Simulation summary

BaZn2B2 (I4/mmm); PBE; volumetric mass density: 5.543 g/cm3; avg. NN distance rNN: 2.430 Å; lattice parameter along the a axis: 3.885 Å; cell parameter along the c axis: 11.50 Å; average distance from the Zn site to its 4 nearest neighbors: 2.214 Å
Hf2CSi (Pmc21, orthorhombic); PET-OMAD-S (machine-learned potential); G_Hill: 102.7 GPa; VRH Young's modulus: 261.2 GPa; VRH Poisson's ratio: 0.272; aggregate compressional wave velocity VP: 5.251 km/s; transverse acoustic velocity vT in polycrystalline form: 2.941 km/s; Debye temperature ΘD from the average sound velocity: 405.5 K
Cu2CaSrSb2 (P-3m1, trigonal); PBE; lattice parameter along the a axis: 4.512 Å; cell parameter along the c axis: 8.558 Å; volumetric mass density: 5.484 g/cm3; avg. NN distance rNN: 2.854 Å; shortest Ca–neighbor distance in the first coordination shell: 3.267 Å; maximum distance from Ca to its first-shell neighbors: 3.311 Å
WAsO5 (Pnma, orthorhombic), using the WPO5 cell parameters; PBE (remark: doubtful); DOS near EF (about ±0.4 eV): 0.328 states/eV per atom
MoS2, nanosheet; LDA; valence band maximum below the vacuum level: 6.17 eV
Ni4RhRuMg2C2 (I4/mmm, tetragonal); PET-OMat-S (machine-learned potential) (remark: without LO-TO splitting); highest Γ-point phonon frequency: 779 1/cm
NbBiO4 (Pnna, orthorhombic); r²SCAN; hole effective mass mh* harmonically averaged over directions: 2.540 m_0
Sn2SSe3, nanosheet; r²SCAN+rVV10 (remark: doubtful); hole effective mass mh* harmonically averaged over directions: 0.431 m_0
Al2GaPAs2 (Cm, monoclinic), -2.25% biaxial strain parallel to (001); AM05; electron effective mass: 0.33 m_0
Zn3Cd3Se2Te4 (P3m1, trigonal); PET-MAD-S 1.6 (machine-learned potential); wavenumber of the lowest-lying optical phonon at the Brillouin zone centre (negative if imaginary): 19.02 1/cm
NaPt2S3 (R-3m); PBEsol; elastic stiffness constant C13: 20.73 GPa; elastic stiffness constant C33: 39.94 GPa; elastic stiffness constant C44: 7.33 GPa; VRH Poisson's ratio: 0.313; aggregate compressional wave velocity VP: 3.017 km/s; transverse acoustic velocity vT in polycrystalline form: 1.575 km/s
SnCu2O3 (Cc, monoclinic); PBE; volumetric mass density: 5.523 g/cm3; avg. NN distance rNN: 1.944 Å; cell parameter along the b axis: 10.74 Å; cell parameter along the c axis: 5.972 Å; average distance from the O site to its 4 nearest neighbors: 2.167 Å
stannite-type ZnCu2GeTe4, uniaxial [001] strain of +3%, laterally clamped; PBEsol (remark: without LO-TO splitting); highest Γ-point phonon frequency: 213 1/cm
NbBiPb2O6 (P4/mmm, tetragonal); r²SCAN (remark: doubtful: it includes the strain energy of another functional's geometry); E_f: -1.58 eV/atom
HFeS2 (Cmcm), at 3 GPa; PBEsol (remark: doubtful); maximum distance from H to its first-shell neighbors: 1.610 Å; volume change: -2.482 %
W2Cu (Fm-3m); PBE; cell volume per atom: 16.4 Å³/atom
2H-SiC (P63mc, hexagonal), +2.4% biaxial strain parallel to (10-10); PBEsol; cell parameter along the c axis: 5.172 Å; volumetric mass density: 3.088 g/cm3; avg. NN distance rNN: 1.893 Å; shortest C–neighbor distance in the first coordination shell: 1.893 Å; maximum distance from C to its first-shell neighbors: 1.937 Å; εzz (z normal to the (10-10) plane): -0.734 %; vs lab value: unstrained SiC (2H (wurtzite), P63mc): a = 3.08, c = 5.05 Å; unstrained SiC (2H wurtzite, P63mc): density = 3.2 g/cm³ (single crystal, X-ray density, X-ray diffraction)
FeBaO3 (Pm-3m, cubic), +1.5% shear deformation between [001] and [110]; PBE; magnetization M: 0.72 μ_B/atom; vs lab value: unstrained FeBaO3 (cubic perovskite, Pm-3m): saturation moment per atom = 0.7 μB (powder, in a saturating field, magnetisation)
BaTi2SnO6 (Fm-3m), on the lattice of PbTi2SnO6; PBE (remark: doubtful); hole effective mass mh* harmonically averaged over directions: 0.833 m_0
AlB3N4 (Imm2, orthorhombic), P = 4.5 GPa; GFN1-xTB (tight binding); cell volume per atom: 9.6 Å³/atom
PtRu2Pd3Si3 (Amm2, orthorhombic), -1% biaxial strain parallel to (001); PBEsol; DOS near EF (about ±0.2 eV): 0.553 states/eV per atom; energy relative to the unstrained structure: 1.829 meV/atom; average in-plane stress (σxx + σyy)/2 (tensile > 0): -1.921 GPa
ZnCuS2 (P-4m2, tetragonal); PBE+D3(BJ); DOS near EF (about ±0.2 eV): 0.645 states/eV per atom; average vF: 3.391 10⁵ m/s
NaCs2Cl3 (P-3m1, trigonal); PET-MAD-S 1.6 (machine-learned potential) (remark: without LO-TO splitting); highest Γ-point phonon frequency: 183 1/cm
erniggliite (Tl2As2SnS6), +1.2% biaxial strain parallel to (0001); PET-OMAD-S (machine-learned potential); energy relative to the unstrained structure: 2.064 meV/atom; average in-plane stress (σxx + σyy)/2 (tensile > 0): 1.096 GPa
TiGe3O8 (C2/m, monoclinic), using the TiSi3O8 cell parameters; LAK; theoretical VBM–CBM gap: 2.96 eV
Pb2TiTaO6 (P4/mmm), +1% uniaxial strain along [100]; SevenNet-l3i5 (machine-learned potential); cell volume per atom: 13.3 Å³/atom
CsRbLi4I6 (C2/m); PBEsol; electron effective mass: 0.30 m_0
LaI3 (P63/m, hexagonal); PBE; cell volume per atom: 41.4 Å³/atom
blue gold (In2Au); PBEsol; DOS near EF (about ±0.2 eV): 0.347 states/eV per atom; average vF: 11.43 10⁵ m/s; G_Hill: 22.49 GPa; VRH Young's modulus: 61.18 GPa; elastic stiffness constant C11: 97.23 GPa; elastic stiffness constant C12: 60.49 GPa
Ge3Sn3N8 (Pm), -1% uniaxial strain along [001]; PBE; maximum distance from N to its first-shell neighbors: 2.082 Å; mean lateral strain ε_lat: 0.284 %
NaC (I41/acd, tetragonal); HSE06@PBE; theoretical min. direct gap: 4.719 eV
Au2Li (P-3m1, trigonal); PBE; DOS near EF (about ±0.2 eV): 0.262 states/eV per atom; average vF: 11.73 10⁵ m/s